Computed values

r2SCAN gives tetragonal MgWPd6 (space group P4/mmm) a ρ_ph(300 K) in the ab plane of 31.16 micro-ohm cm, an e-ph resistivity at room temperature (I ∥ c) of 73.63 micro-ohm cm, a total EPC strength λ of 0.195 and an electron MFP at room temperature of 11.28 nm.

OFR2 predicts that rhombohedral Li2Hg2PSb (space group R3m) (under uniaxial strain of -1.5% in the [1-100] direction) has a density of states N(E) averaged over approximately E_F ± 0.2 eV of 0.082 states/eV per atom.

HSE06 gives cubic Ba2AlTaO6 (space group Fm-3m) (remark: without LO-TO splitting) a highest Γ-point phonon frequency of 798 cm^-1.

HSE06 predicts that orthorhombic ordered In0.25Al0.75Sb (space group Pmm2) has a theoretical band gap E_g of 1.45 eV.

HSE06 gives monoclinic MgHg2Se3 (space group Cm) an a-axis lattice constant of 7.465 Å, a unit-cell parameter b of 12.93 Å, a cell parameter along the c axis of 4.333 Å, a theoretical density of 6.460 g/cm3, a mean nearest-neighbour (NN) spacing of 2.612 Å and a mean Se–neighbor distance (4 nearest neighbors) of 2.642 Å.

PET-OMAD-S (machine-learned potential) predicts that tetragonal AgCu2Zn4 (space group I4/mmm) has a B_0 of 109 GPa.

optB88-vdW gives VRuSi (space group I4mm) (on the lattice of MoRuSi) a density of states N(E) averaged over approximately E_F ± 0.2 eV of 0.839 states/eV per atom and an avg. Fermi velocity v_F of 2.711 10⁵ m/s.

PET-OMat-S (machine-learned potential) gives ZrTiSi (space group I4/mmm) (-1.2% biaxial strain in the (001) plane) a volume per atom of 17.3 Å³/atom.

PBEsol gives MnRu2As (space group Fm-3m) a total magnetic moment per atom of 0.98 μ_B/atom.

vdW-DF2 gives rhombohedral MoRu4Co (space group R3) (+0.8% equibiaxial strain in (0001)) a density of states N(E) averaged over approximately E_F ± 0.2 eV of 1.231 states/eV per atom.

PBEsol predicts that monoclinic Sr2SnPbSi (space group Pm) (remark: without LO-TO splitting) has a highest Γ-point phonon frequency of 283 cm^-1.

Experiment gives ZnAl2Se4 (I-4) a volume of 23.58 Å³/atom (diffraction). PBEsol gives tetragonal ZnAl2Se4 (space group P-42m) a volume per atom of 23.3 Å³/atom.

PBEsol gives orthorhombic ordered Ta2.5Nb1.5Pt (space group Amm2) a formation enthalpy of -0.22 eV atom⁻¹.

HSE06 gives orthorhombic Sc2HfC2 (space group Immm) a volume per atom of 15.3 Å³/atom.

PET-MAD-S 1.6 (machine-learned potential) predicts that Fr2Ag5AuS4 (space group C2/m) (remark: doubtful: it relaxed to a cell whose proportions differ from the given one's by over 8%) has a B_0 of 13 GPa.

HSE06 predicts that hexagonal Fe6BSi2 (space group P-62m) has a volume per atom of 11.0 Å³/atom.